First-principles data

D019 WIr3 (P63/mmc, hexagonal), Ru-on-Ir substitution (RuIr), 1 of 18 replaced / DFT-r2SCAN / energy of substitution: -0.06 eV
Lu2Cu2In intermetallic (P4/mbm, tetragonal), (100) facet, 7.2 Å thick film / BEEF-vdW (remark: doubtful) / electronic density of states near the Fermi level (within about 0.2 eV): 0.824 states/eV per atom
GaAlBi2 intermetallic (R3m, rhombohedral), neutral missing Bi atom (VBi) (next to 3 Al and 1 Ga), relative to the pure elements, supercell of 28 atoms / r²SCAN+SOC (remark: doubtful: it includes the strain energy of another functional's geometry) / defect formation enthalpy ΔH_f: 2.09 eV
Sn2GeTe2Se2 (C2/m) / PET-OMAD-S (machine-learned potential) / K_0: 45 GPa
V3Cr4 (R-3), Ta substituting for V, 1 in 12 / DFT-r2SCAN / electronic density of states near the Fermi level (within about 0.4 eV): 0.857 states/eV per atom
HgAs2 (mercury arsenide) (P-3m1, trigonal), (10-11) facet, 13.9 Å thick film / DFT-HSE06 / theoretical band gap: 0.00 eV
Au3In5Sb (gold indium antimonide) (Imm2, orthorhombic) / DFT-PBEsol / K_0: 74 GPa
Sc2CuSe (Cmcm) / PET-OMAD-S (machine-learned potential) / K_0: 87 GPa
TaIrRh intermetallic (P63/mmc, hexagonal) / DFT-r2SCAN / E_form: -0.59 eV/atom
wurtzite-stannite Ag2HgSnS4, vanadium-on-Sn substitution, 1 of 4 replaced / DFT-r2SCAN / energy of substitution: -1.25 eV
Zn6S5Te (C2, monoclinic) / Stillinger-Weber (force field) / polycrystalline shear modulus in the Voigt-Reuss-Hill approximation: 29.06 GPa / Hill-averaged Young's modulus: 77.69 GPa / Poisson's ratio from the Hill-averaged bulk and shear moduli: 0.337 / speed of sound (longitudinal, polycrystalline): 5.171 km/s / aggregate shear-wave velocity V_S: 2.566 km/s / elastic Debye temperature θ_D: 309.2 K
MoPt5 (P-62m), (10-10) surface, 16.6 Å film / DFT-HSE06 (remark: doubtful: it includes the strain energy of another functional's geometry) / surface formation energy: 2.08 J m-2
Bi2Sb2Ga2Te9 (C2/m, monoclinic), ultrathin sheet, 1L / DFT-HSE06 (remark: doubtful: this k-mesh is coarse for a metal) / IP: 5.14 eV
Bi5Sb3O14 (P-1, triclinic) / DFT-r2SCAN / median photon energy of the optical transitions: 6.370 eV
ScNbPd6 intermetallic (P4/mmm, tetragonal), Pt-on-Pd substitution (PtPd) (next to 4 Nb and 8 Pd), 1 of 24 replaced / N12 / energy of substitution: -0.42 eV
LaRhNiAl2 intermetallic (P4/nmm, tetragonal), (100) facet, 6.4 Å thick film / r²SCAN+rVV10 / work function φ: 3.82 eV
MgSnIn4Se8 (magnesium tin indium selenide) (R3m, rhombohedral), neutral missing In atom (VIn) (6-fold site), cell size N_atoms = 28 / DFT-HSE06 / electronic density of states near the Fermi level (within about 0.4 eV): 0.114 states/eV per atom
ScZrSnC (scandium zirconium tin carbide) (P63mc, hexagonal), (11-20) facet, 8.3 Å thick film / PET-OMAD-S (machine-learned potential) / surface formation energy: 1.81 J m-2
MgCu2SiS4 (Pmn21), Ga substituting for Si, 1 in 4 / r²SCAN+rVV10 / theoretical largest eigenvalue gap in the neighborhood of the Fermi level: 2.233 eV / theoretical ε(lowest unoccupied) − ε(highest occupied): 0.000 eV [experimental value: undoped MgCu2SiS4 (Pmn21): band gap = 3.2 eV (powder, UV/Vis/NIR diffuse reflectance)]
SnGe5Se5Te (P3m1, trigonal), Bi-on-Sn substitution (BiSn), 1 of 4 replaced / SevenNet-l3i5 (machine-learned potential) / energy of substitution: 0.41 eV
CdZn2STe2 (Imm2), (010) surface, 12.8 Å film / HISS+SOC (remark: doubtful: it includes the strain energy of another functional's geometry) / surface formation energy: 0.34 J m-2
La3CoBi intermetallic (I4/mcm, tetragonal), (100) facet, 14.9 Å thick film / DFT-r2SCAN / theoretical band gap: 0.00 eV
CsRbAuP (cesium rubidium gold phosphide) (Amm2, orthorhombic), neutral Au antisite on the Cs site (AuCs), relative to the pure elements, supercell of 32 atoms / DFT-PBEsol / defect formation enthalpy ΔH_f: 0.53 eV
Ti2TaSn intermetallic (P42/mmc, tetragonal), Mn-on-Ti substitution (MnTi), 1 of 16 replaced / DFT-HSE06 (remark: doubtful: the cells may be in different spin or electronic states, so their differences needn't come from the stated change) / electronic density of states near the Fermi level (within about 0.4 eV): 0.609 states/eV per atom / net μ_spin per cell: 13.45 Bohr magnetons
PdAg2GaF6 (palladium silver gallium fluoride) (P-1, triclinic), (110) facet, 6.5 Å thick film / DFT-HSE06 / work function φ: 6.47 eV
YHfCoAs2 (yttrium hafnium cobalt arsenide) (P63mc, hexagonal), (11-20) facet, 8.0 Å thick film / HISS+SOC / theoretical band gap: 0.36 eV
PdAu3Cu3Sn5 intermetallic (Cm, monoclinic), neutral missing Cu atom (VCu) (next to 1 Au, 1 Cu, 1 Pd and 5 Sn), relative to the pure elements, supercell of 36 atoms / PET-OMat-S (machine-learned potential) / defect formation enthalpy ΔH_f: 0.37 eV
MgZnS2 (I-42d), (110) surface, 3.9 Å film / DFT-r2SCAN / average nearest-neighbor distance ⟨d_NN⟩: 2.264 Å / extent of the slab's atomic coordinates along the surface normal: 2.295 Å / minimum distance between any two atoms: 2.208 Å
Ge8SSe2Te5 (P1, triclinic) / WC / theoretical ε(lowest unoccupied) − ε(highest occupied): 0.339 eV
L21 Co2FeAl, In-on-Co substitution (InCo), 1 of 16 replaced / vdW-DF2 (remark: doubtful) / electronic density of states near the Fermi level (within about 0.4 eV): 0.724 states/eV per atom
SrO3 (strontium oxide) (Aea2, orthorhombic), (100) facet, 8.8 Å thick film / DFT-r2SCAN / E_vac − E_CBM: 1.45 eV
CoCu2Al4 intermetallic (R-3m, rhombohedral) / DFT-PBEsol / E_form: -0.15 eV/atom